Calculated properties

r²SCAN gives As1 Ga1 S1 Zn1 [#160] an aa component of the lattice thermal conductivity tensor at 300 K (BTE with r2SCAN force constants) of 20.40 W m-1 K-1, a κL along b at 300 K (r2SCAN, phonon BTE) of 20.40 W m-1 K-1, a lattice contribution to the c-axis thermal conductivity at 300 K from Boltzmann transport theory at the r2SCAN level of 19.97 W m-1 K-1, a Λ50 at 300 K (phonon BTE, r2SCAN) of 198.8 nm, an average lattice thermal conductivity κL at 300 K without isotope scattering (Boltzmann transport equation, r2SCAN) of 20.82 W m-1 K-1 and a four-phonon scattering rate of heat-carrying phonons normalized to their total rate at 300 K (Boltzmann equation, r2SCAN functional) of 9.7 %.
r²SCAN gives Li2CdTiO4 [I-42m] an aa component of the lattice thermal conductivity tensor at 300 K (BTE with r2SCAN force constants) of 8.07 W m-1 K-1, a κL along b at 300 K (r2SCAN, phonon BTE) of 8.07 W m-1 K-1, a lattice contribution to the c-axis thermal conductivity at 300 K from Boltzmann transport theory at the r2SCAN level of 6.00 W m-1 K-1, a Λ50 at 300 K (phonon BTE, r2SCAN) of 44.3 nm, an average lattice thermal conductivity κL at 300 K without isotope scattering (Boltzmann transport equation, r2SCAN) of 7.53 W m-1 K-1 and a four-phonon scattering rate of heat-carrying phonons normalized to their total rate at 300 K (Boltzmann equation, r2SCAN functional) of 9.5 %.
r²SCAN predicts that Ge1 O8 Ti3 [#21] has an aa component of the lattice thermal conductivity tensor at 300 K (BTE with r2SCAN force constants) of 12.88 W m-1 K-1, a κL along b at 300 K (r2SCAN, phonon BTE) of 8.82 W m-1 K-1, a lattice contribution to the c-axis thermal conductivity at 300 K from Boltzmann transport theory at the r2SCAN level of 12.77 W m-1 K-1, a Λ50 at 300 K (phonon BTE, r2SCAN) of 40.3 nm, an average lattice thermal conductivity κL at 300 K without isotope scattering (Boltzmann transport equation, r2SCAN) of 11.56 W m-1 K-1 and a four-phonon scattering rate of heat-carrying phonons normalized to their total rate at 300 K (Boltzmann equation, r2SCAN functional) of 6.3 %.
r2SCAN+rVV10 predicts that K1 P1 Se5 Ti1 [#12] has an aa component of the lattice thermal conductivity tensor at 300 K (BTE with r2SCAN force constants) of 0.41 W m-1 K-1, a κL along b at 300 K (r2SCAN, phonon BTE) of 0.93 W m-1 K-1, a lattice contribution to the c-axis thermal conductivity at 300 K from Boltzmann transport theory at the r2SCAN level of 0.49 W m-1 K-1, a Λ50 at 300 K (phonon BTE, r2SCAN) of 13.5 nm, an average lattice thermal conductivity κL at 300 K without isotope scattering (Boltzmann transport equation, r2SCAN) of 0.62 W m-1 K-1 and a four-phonon scattering rate of heat-carrying phonons normalized to their total rate at 300 K (Boltzmann equation, r2SCAN functional) of 19.9 %.
r²SCAN gives BeAl2S4 [I-42m] an aa component of the lattice thermal conductivity tensor at 300 K (BTE with r2SCAN force constants) of 26.93 W m-1 K-1, a κL along b at 300 K (r2SCAN, phonon BTE) of 26.93 W m-1 K-1, a lattice contribution to the c-axis thermal conductivity at 300 K from Boltzmann transport theory at the r2SCAN level of 28.43 W m-1 K-1, a Λ50 at 300 K (phonon BTE, r2SCAN) of 129.9 nm, an average lattice thermal conductivity κL at 300 K without isotope scattering (Boltzmann transport equation, r2SCAN) of 27.79 W m-1 K-1 and a four-phonon scattering rate of heat-carrying phonons normalized to their total rate at 300 K (Boltzmann equation, r2SCAN functional) of 4.7 %.
r²SCAN predicts that Ba1 Bi2 O6 [#162] has an aa component of the lattice thermal conductivity tensor at 300 K (BTE with r2SCAN force constants) of 4.94 W m-1 K-1, a κL along b at 300 K (r2SCAN, phonon BTE) of 4.94 W m-1 K-1, a lattice contribution to the c-axis thermal conductivity at 300 K from Boltzmann transport theory at the r2SCAN level of 2.61 W m-1 K-1, a Λ50 at 300 K (phonon BTE, r2SCAN) of 21.5 nm, an average lattice thermal conductivity κL at 300 K without isotope scattering (Boltzmann transport equation, r2SCAN) of 4.17 W m-1 K-1 and a four-phonon scattering rate of heat-carrying phonons normalized to their total rate at 300 K (Boltzmann equation, r2SCAN functional) of 6.7 %.
r2SCAN+rVV10 predicts that chalcopyrite zinc silicon arsenide has an aa component of the lattice thermal conductivity tensor at 300 K (BTE with r2SCAN force constants) of 23.60 W m-1 K-1, a κL along b at 300 K (r2SCAN, phonon BTE) of 23.60 W m-1 K-1, a lattice contribution to the c-axis thermal conductivity at 300 K from Boltzmann transport theory at the r2SCAN level of 21.35 W m-1 K-1, a Λ50 at 300 K (phonon BTE, r2SCAN) of 272.9 nm, an average lattice thermal conductivity κL at 300 K without isotope scattering (Boltzmann transport equation, r2SCAN) of 23.78 W m-1 K-1 and a four-phonon scattering rate of heat-carrying phonons normalized to their total rate at 300 K (Boltzmann equation, r2SCAN functional) of 10.0 %. In experiments on it, the thermal conductivity is 14 W/(m K) (300 K) and the thermal conductivity is 0.14 W/(cm K) (300 K).
r2SCAN+rVV10 gives Ag1 Te2 [#205] (remark: without scattering by electrons; metallic, and in good metals electrons carry most of the heat; the lattice part leaves out scattering by electrons, so may be too high) an aa component of the lattice thermal conductivity tensor at 300 K (BTE with r2SCAN force constants) of 0.88 W m-1 K-1, a κL along b at 300 K (r2SCAN, phonon BTE) of 0.88 W m-1 K-1, a lattice contribution to the c-axis thermal conductivity at 300 K from Boltzmann transport theory at the r2SCAN level of 0.88 W m-1 K-1, an average lattice thermal conductivity κL at 300 K without isotope scattering (Boltzmann transport equation, r2SCAN) of 0.88 W m-1 K-1 and a r2SCAN-BTE phonon thermal conductivity at 300 K, maximised over all directions of 0.88 W m-1 K-1.
r2SCAN+rVV10 predicts that Cs2 Pt1 S2 [#71] has an aa component of the lattice thermal conductivity tensor at 300 K (BTE with r2SCAN force constants) of 10.00 W m-1 K-1, a κL along b at 300 K (r2SCAN, phonon BTE) of 2.01 W m-1 K-1, a lattice contribution to the c-axis thermal conductivity at 300 K from Boltzmann transport theory at the r2SCAN level of 2.28 W m-1 K-1, a Λ50 at 300 K (phonon BTE, r2SCAN) of 20.8 nm, an average lattice thermal conductivity κL at 300 K without isotope scattering (Boltzmann transport equation, r2SCAN) of 4.80 W m-1 K-1 and a four-phonon scattering rate of heat-carrying phonons normalized to their total rate at 300 K (Boltzmann equation, r2SCAN functional) of 13.1 %.
r²SCAN gives GaAlN2 [P3m1] an aa component of the lattice thermal conductivity tensor at 300 K (BTE with r2SCAN force constants) of 213.18 W m-1 K-1, a κL along b at 300 K (r2SCAN, phonon BTE) of 213.18 W m-1 K-1, a lattice contribution to the c-axis thermal conductivity at 300 K from Boltzmann transport theory at the r2SCAN level of 132.65 W m-1 K-1, a Λ50 at 300 K (phonon BTE, r2SCAN) of 527.8 nm, an average lattice thermal conductivity κL at 300 K without isotope scattering (Boltzmann transport equation, r2SCAN) of 199.78 W m-1 K-1 and a four-phonon scattering rate of heat-carrying phonons normalized to their total rate at 300 K (Boltzmann equation, r2SCAN functional) of 2.7 %.
r2SCAN+rVV10 predicts that Ge1 O1 Se2 Sr1 [#19] has an aa component of the lattice thermal conductivity tensor at 300 K (BTE with r2SCAN force constants) of 1.26 W m-1 K-1, a κL along b at 300 K (r2SCAN, phonon BTE) of 0.69 W m-1 K-1, a lattice contribution to the c-axis thermal conductivity at 300 K from Boltzmann transport theory at the r2SCAN level of 0.74 W m-1 K-1, a Λ50 at 300 K (phonon BTE, r2SCAN) of 6.3 nm, an average lattice thermal conductivity κL at 300 K without isotope scattering (Boltzmann transport equation, r2SCAN) of 0.91 W m-1 K-1 and a four-phonon scattering rate of heat-carrying phonons normalized to their total rate at 300 K (Boltzmann equation, r2SCAN functional) of 9.9 %.
r²SCAN predicts that La2O(CN2)2 [C2/c] has an aa component of the lattice thermal conductivity tensor at 300 K (BTE with r2SCAN force constants) of 3.38 W m-1 K-1, a κL along b at 300 K (r2SCAN, phonon BTE) of 3.47 W m-1 K-1, a lattice contribution to the c-axis thermal conductivity at 300 K from Boltzmann transport theory at the r2SCAN level of 3.74 W m-1 K-1, a Λ50 at 300 K (phonon BTE, r2SCAN) of 31.9 nm, an average lattice thermal conductivity κL at 300 K without isotope scattering (Boltzmann transport equation, r2SCAN) of 3.53 W m-1 K-1 and a four-phonon scattering rate of heat-carrying phonons normalized to their total rate at 300 K (Boltzmann equation, r2SCAN functional) of 8.2 %.
r2SCAN+rVV10 gives chalcopyrite CuAlSe2 [I-42d] an aa component of the lattice thermal conductivity tensor at 300 K (BTE with r2SCAN force constants) of 6.07 W m-1 K-1, a κL along b at 300 K (r2SCAN, phonon BTE) of 6.07 W m-1 K-1, a lattice contribution to the c-axis thermal conductivity at 300 K from Boltzmann transport theory at the r2SCAN level of 6.37 W m-1 K-1, a Λ50 at 300 K (phonon BTE, r2SCAN) of 157.7 nm, an average lattice thermal conductivity κL at 300 K without isotope scattering (Boltzmann transport equation, r2SCAN) of 6.22 W m-1 K-1 and a four-phonon scattering rate of heat-carrying phonons normalized to their total rate at 300 K (Boltzmann equation, r2SCAN functional) of 16.5 %.
r²SCAN gives Ga3 In2 La3 O12 [#230] an aa component of the lattice thermal conductivity tensor at 300 K (BTE with r2SCAN force constants) of 7.59 W m-1 K-1, a κL along b at 300 K (r2SCAN, phonon BTE) of 7.59 W m-1 K-1, a lattice contribution to the c-axis thermal conductivity at 300 K from Boltzmann transport theory at the r2SCAN level of 7.59 W m-1 K-1, a Λ50 at 300 K (phonon BTE, r2SCAN) of 129.2 nm, an average lattice thermal conductivity κL at 300 K without isotope scattering (Boltzmann transport equation, r2SCAN) of 7.63 W m-1 K-1 and a four-phonon scattering rate of heat-carrying phonons normalized to their total rate at 300 K (Boltzmann equation, r2SCAN functional) of 3.3 %.
r²SCAN gives SrGeTeO6 [P312] an aa component of the lattice thermal conductivity tensor at 300 K (BTE with r2SCAN force constants) of 12.37 W m-1 K-1, a κL along b at 300 K (r2SCAN, phonon BTE) of 12.37 W m-1 K-1, a lattice contribution to the c-axis thermal conductivity at 300 K from Boltzmann transport theory at the r2SCAN level of 5.71 W m-1 K-1, a Λ50 at 300 K (phonon BTE, r2SCAN) of 34.8 nm, an average lattice thermal conductivity κL at 300 K without isotope scattering (Boltzmann transport equation, r2SCAN) of 10.33 W m-1 K-1 and a four-phonon scattering rate of heat-carrying phonons normalized to their total rate at 300 K (Boltzmann equation, r2SCAN functional) of 4.6 %.
r²SCAN predicts that ordered BeSn₀.₅Ge₀.₅P₂ [#82] has an aa component of the lattice thermal conductivity tensor at 300 K (BTE with r2SCAN force constants) of 41.50 W m-1 K-1, a κL along b at 300 K (r2SCAN, phonon BTE) of 41.50 W m-1 K-1, a lattice contribution to the c-axis thermal conductivity at 300 K from Boltzmann transport theory at the r2SCAN level of 35.71 W m-1 K-1, a Λ50 at 300 K (phonon BTE, r2SCAN) of 415.2 nm, an average lattice thermal conductivity κL at 300 K without isotope scattering (Boltzmann transport equation, r2SCAN) of 47.14 W m-1 K-1 and a four-phonon scattering rate of heat-carrying phonons normalized to their total rate at 300 K (Boltzmann equation, r2SCAN functional) of 5.2 %.